* rock-salt calcium selenide [Fm-3m, No. 225]: HSE06 cell volume per atom 26.3 Å3/atom
* trirutile cobalt antimonate: optB86b-vdW lattice parameter a 4.685 angstrom, length of lattice vector c 9.451 angstrom [expt.: a = 4.64, c = 9.25 Å (trirutile)]
* zircon-type thulium phosphate: PBE+D3 (remark: the highest polar mode's) TO phonon frequency at Γ 1034 cm⁻¹
* perovskite potassium zinc fluoride [Pm-3m, No. 221]: r2SCANh calculated Eg (direct) 7.79 eV
* β-brass (CuZn): vdW-DF2 cell volume per atom 14.5 Å3/atom [expt.: volume 12.77 Å³/atom (diffraction)]
* lithium zinc phosphide [F-43m, No. 216]: HSE06 calculated Eg (direct) 2.51 eV
* InF3 [R-3c]: BLYP calculated Eg (direct) 3.76 eV [expt.: band gap 8.2 eV]
* Mn5Si3O12 garnet: PBE0 bulk modulus B0 150 GPa [expt.: bulk modulus 151.6 GPa (garnet, single crystal, K0' = 6.4, high-pressure X-ray diffraction)]
* lithium azide [C2/m, No. 12]: HSEsol lattice parameter a 5.490 angstrom, b 3.283 angstrom, length of lattice vector c 4.803 angstrom, interaxial angle β 104.88 ° [expt.: a = 5.627, b = 3.319, c = 4.979 Å (on the paper's own axes)]
* zinc aluminate spinel: BLYP bulk modulus B0 180 GPa [expt.: bulk modulus 208.5 GPa (gahnite, adiabatic, Brillouin scattering)]
* CsBiGeS4 [P21/c, No. 14]: r2SCAN-L calculated Eg (direct) 2.19 eV
* NaBa2Cu3S5 [C2/m]: vdW-DF-cx lattice parameter a 16.343 angstrom, b 5.497 angstrom, length of lattice vector c 10.261 angstrom, interaxial angle β 98.49 °
* YPtSb [F-43m]: HSE06+D3 calculated E_gap 0.93 eV [expt.: band gap 0.16 eV (high-temperature resistivity)]
* SrMgSnSe4 [Fdd2, No. 43]: SCAN lattice parameter a 21.850 angstrom, b 22.001 angstrom, length of lattice vector c 13.439 angstrom [expt.: a = 21.76, b = 21.858, c = 13.406 Å (293 K, diffraction, on the paper's own axes)]
* Bi12TiO20 [I23]: vdW-DF2 elastic constant C33 99.0 GPa, elastic constant C44 19.4 GPa, elastic constant C66 19.4 GPa [expt.: C44 24 GPa (295 K)]
* gamma-copper(I) bromide: HSEsol maximum Gamma-point phonon wavenumber with the LO-TO correction 170 cm⁻¹, LO phonon frequency at Γ 170 cm⁻¹ [expt.: zone-centre LO phonon 20.7 meV (zincblende, 4 K)]
* CeCo3B2 [P6/mmm, No. 191]: revPBE+D3 cell volume per atom 10.6 Å3/atom [expt.: volume 11.23 Å³/atom (diffraction)]
* Gd(NO3)(OH)2 [P21, No. 4]: BLYP lattice parameter a 6.581 angstrom, b 3.804 angstrom, length of lattice vector c 8.043 angstrom, interaxial angle β 95.47 °
* BaMn2P2 [I4/mmm, No. 139]: r2SCAN0 calculated Eg (direct) 2.29 eV
* rutile nickel(II) fluoride: r2SCANh calculated E_gap 5.06 eV [expt.: band gap 9.0 eV]
* BaLa2In2Se7 [Pbam, No. 55]: PBE+D3 cell volume per atom 27.1 Å3/atom
* thorium sesquisulfide [Pnma, No. 62]: PBE cell volume per atom 23.4 Å3/atom [expt.: volume 23.61 Å³/atom (diffraction)]
* scheelite strontium tungstate [I41/a, No. 88]: r2SCANh calculated E_gap 5.90 eV
* YCo3B2 [P6/mmm, No. 191]: r2SCAN+D4 sound velocity, longitudinal 7.33 km s⁻¹, speed of sound (shear) 4.37 km s⁻¹, ΘD 653 K [expt.: Debye temperature 573 K (calorimetric, specific heat)]